Calculations on the (110) surface of β-LiPb (Pm-3m) (12.4 Å film) with GGA-PBE yield a work function of 3.69 eV. Calculations on a (001) surface slab of SbZr (about 8 Å thick, with Pb for the outermost Sb) with GGA-PBEsol yield a work function of 3.89 eV. With r²SCAN, we obtain for a (110) film of PdSn4 (about 8 Å thick, with Pb for the outermost Sn) a work function of 3.95 eV. Calculations on a (100) surface slab of Ge2Si2TaW (about 8 Å thick (on the ordered crystal's own axes), with C for the outermost Ge) with RPBE yield a work function of 4.42 eV. With HSE, we obtain for an atomically thin sheet of 3R graphite (C) (4 layers) a work function of 4.35 eV. When C (graphene, P63/mmc) is measured, the work function is 4.5 eV (monolayer, UPS). With DFT-LDA, we obtain for the (001) facet of MoW (Imma, No. 74) (17.8 Å film) a work function of 4.95 eV. With HSE, we obtain for a (001) surface slab of Al12Ta (about 8 Å thick, with In for the outermost Al) a work function of 3.88 eV. With PW91, we obtain for the (11-20) facet of BiPd (P6_3/mmc, No. 194) (10.7 Å film) a work function of 4.32 eV. With GGA-PBE, we obtain for the (001) facet of fcc Co (6.9 Å film) a work function of 4.59 eV. In experiments on Co (fcc, Fm-3m), the work function is 5 eV. Calculations on the (001) surface of C54 TiSi2 (Fddd) (8.5 Å film) with GGA-PBEsol yield a work function of 3.77 eV. As measured, TiSi2 (Fddd) has a work function of 4 eV (approximate mid-value of reported values). Calculations on the (11-20) surface of LiCdSn (P63/mmc) (9.6 Å film) with GGA-PBE yield a work function of 4.01 eV. With GGA-PBE, we obtain for the (11-20) surface of CoAg (R-3m) (6.7 Å film) a work function of 4.02 eV.